Simulation summary

scheelite-type ZrGeO4, ε_biax = +1.6% in the (100) plane | LDA | theoretical minimum direct band gap: 3.909 eV
CaHOF [R3m], -0.8% biaxial strain in the (0001) plane | DD-r2SCANH | theoretical minimum direct band gap: 9.749 eV
InGa5P4As2 [P3m1] | GW (G0W0 from PBEsol) | theoretical minimum direct band gap: 1.119 eV
BaPb2Te3 [P-3m1] | DD-RSH-CAM | theoretical minimum direct band gap: 1.709 eV
antifluorite Rb2S | DD-RSH-CAM | theoretical minimum direct band gap: 4.532 eV
GeN2 [Pa-3], on the lattice of SiN2 | DD-r2SCANH | theoretical minimum direct band gap: 6.943 eV
cubic ordered Ga0.25Al0.75N [P-43m, cubic], ε_biax = +1.5% in the (001) plane, all other strains zero | RS-DDH | theoretical minimum direct band gap: 4.882 eV [observed: Ga0.25Al0.75N (alloy, wurtzite, P63mc): band gap 5.25 eV (film, 300 K, deep-UV photoluminescence)]
rhombohedral ordered Ge0.625Si0.375 [R3m, rhombohedral], under uniaxial strain of +2.4% in the [11-20] direction | LDA | theoretical minimum direct band gap: 0.370 eV